Calculated properties

- CdMgCl4, sheet, +3.2% biaxial strain in its plane: HSE06 calculated lowest direct band-gap energy E_dir 5.490 eV
- 1T-SnSe2 (P-3m1), +2% biaxial strain in the (0001) plane: GW (G0W0 from LDA) calculated band gap 0.4 eV; vs lab value: unstrained SnSe2 (P-3m1): band gap = 1.2 eV (300 K, optical absorption)
- tungsten sulfoselenide (WSeS) (P-3m1): LDA calculated band gap 0.8 eV; vs lab value: WSeS (P3m1): optical gap = 1.84 eV (film, 1 layer, photoluminescence band centre)
- titanium orthosilicate (TiSiO4) (P2): rigid-ion Morse (force field) volume 16 Å³ per atom
- Si2CGe (P-4m2): PBE ΔEf 0.3 eV/atom
- SnZnO2 (P21/m): MACE-MPA-0+D3(BJ) (machine-learned potential) (remark: without LO-TO splitting) highest optical phonon frequency at Γ 545 cm-1
- BaSrTi2S6 (P-6m2): PBE (remark: doubtful) DOS near EF (about ±0.2 eV) 0.222 states/eV per atom
- cubic Li3Bi (Fm-3m), +2.4% biaxial strain in the (001) plane: PBE+D3(BJ) volume 18 Å³ per atom